First-principles data

Formula	Symmetry	Case	experimental value	Theory	Remark	Computed E_g^dir [eV]
ZrSiC2	No. 156	-	-	HSE06@PBE	doubtful: the step to a band edge, which was taken from another method's bands, may not hold here	0.920
monoclinic KO3Cl	-	-	band gap = 8.0 eV (reflection and photoemission yield spectra)	HSE06@PBE	-	7.155
2H-NbLiS2	-	uniaxially strained by -1.2% along [11-20]	-	HSE	-	2.155
ZnMgO2	No. 156	-2.25% axial strain along [11-20] at fixed cross-section	ZnMgO2 (alloy, P63mc): band gap = 4.5 eV (film)	GGA-PBE	-	1.385